LiCaBi [Pnma]
functional: HSE
cell length a: 7.791 Å
cell parameter along the b axis: 4.716 Å
c lattice constant: 8.485 Å
mass density: 5.455 g/cm³
mean distance to the closest neighbouring atom: 2.982 Å
minimum interatomic distance: 2.843 Å
expt.: a = 7.729, b = 4.713, c = 8.422 Å (on the paper's own axes)

GaInPdBa [R3m]
functional: rMS-RPBEl
DOS within ~0.2 eV of EF: 0.728 states/eV per atom
Fermi velocity averaged over the Fermi surface: 4.203 10⁵ m/s

Nb3TiC3 [R3m]
functional: r²SCAN
cell volume per atom: 12.3 Å³/atom

CuMo [P4/mmm], (110) facet, 9.0 Å thick film
functional: DFT-LDA
DOS within ~0.2 eV of EF: 1.147 states/eV per atom

La4CaN4 [I4/m], (001) facet, 10.5 Å thick film
functional: r²SCAN
mean distance to the closest neighbouring atom: 2.385 Å
slab thickness d between the centres of the outermost atoms: 8.105 Å
minimum interatomic distance: 2.356 Å

lutetium pyrosilicate [C2/m], hydrogen at the oxygen position (HO) (site 3 of 3), substituted fraction x = 1/28
functional: GGA-PBEsol
net μ_spin per cell: 1 Bohr magnetons
highest spin moment of any atom: 0.096 Bohr magnetons

AlIrF6 [R-3], manganese at the iridium position (MnIr), substituted fraction x = 1/4
functional: PBEsol+DMFT
largest local d moment surviving at long times in the paramagnet: 4.850 Bohr magnetons
largest unscreened (instantaneous) d-shell local moment: 4.864 Bohr magnetons

Fe3MnB4 [Pmm2], ruthenium at the iron position (RuFe) (site 3 of 3), substituted fraction x = 1/12
functional: PET-OMat-S (machine-learned potential)
energy of substitution: 0.71 eV

hcp Ag [P63/mmc], (10-11) surface, 6.6 Å film
functional: r²SCAN
calculated VBM–CBM gap: 0.00 eV
expt.: bulk Ag (phase not stated): band gap = 0 eV (a metal, no gap)

Al2Ni5Ge [C2/m], zinc at the aluminum position (ZnAl), substituted fraction x = 1/8
functional: HSE
DOS within ~0.4 eV of EF: 0.318 states/eV per atom

LaK2O6At [Fm-3m], (110) facet, 9.2 Å thick film
functional: r²SCAN
conduction band minimum below the vacuum level: 5.22 eV

W2Nb2Se7Te [P1], iodine at the selenium position (ISe) (site 3 of 7), substituted fraction x = 1/14
functional: r2SCAN+D3(BJ)
energy of substitution: 0.30 eV

In2Pt9W [P4/mmm], neutral platinum monovacancy (VPt) (site 2 of 4), 24 atoms per supercell
functional: DFT-LDA
DOS within ~0.4 eV of EF: 0.529 states/eV per atom

Ga3PAs2 [Cmc21], (010) surface, 10.2 Å film
functional: optB88-vdW
conduction band minimum below the vacuum level: 3.85 eV

BaHAt [P4/nmm]
functional: HSE
E_f: -1.44 eV/atom

Cu5Rh4 [I4/mmm], neutral copper antisite on the rhodium site (CuRh), rhodium-rich, 27 atoms/cell
functional: HSE
remark: doubtful: it includes the strain energy of another functional's geometry
ΔEf: -0.26 eV

MgYCuP2 [P3m1], (11-20) surface, 8.0 Å film
functional: HSE
surface energy σ: 1.08 J m⁻²

TaSn3S8 [P-3m1], neutral S vacancy (site 1 of 4), 36-atom cell
functional: r2SCAN+D3(BJ)
DOS within ~0.4 eV of EF: 0.168 states/eV per atom

W2MoNb [Imm2]
functional: BLYP
DOS within ~0.4 eV of EF: 0.472 states/eV per atom

NiI3 [R-3], sheet, layer count 1
functional: rVV10
remark: doubtful: the cells may differ in a second way, such as a distortion that only some of them made, so their differences needn't come from the stated change
DOS within ~0.2 eV of EF: 0.941 states/eV per atom

AlPtHf [P-62m], silver at the platinum position (AgPt) (next to 3 Al and 6 Hf), substituted fraction x = 1/9
functional: DFT-LDA
DOS within ~0.4 eV of EF: 0.396 states/eV per atom

Sb7As [Fmm2]
functional: rev-vdW-DF2
cell volume per atom: 30.0 Å³/atom

Ti2ZrTe4 [C2/m]
functional: GGA-PBEsol
E_f: -0.81 eV/atom

orthorhombic perovskite scandium aluminate, rhodium at the scandium position (RhSc), substituted fraction x = 1/8
functional: r²SCAN
energy of substitution: 8.58 eV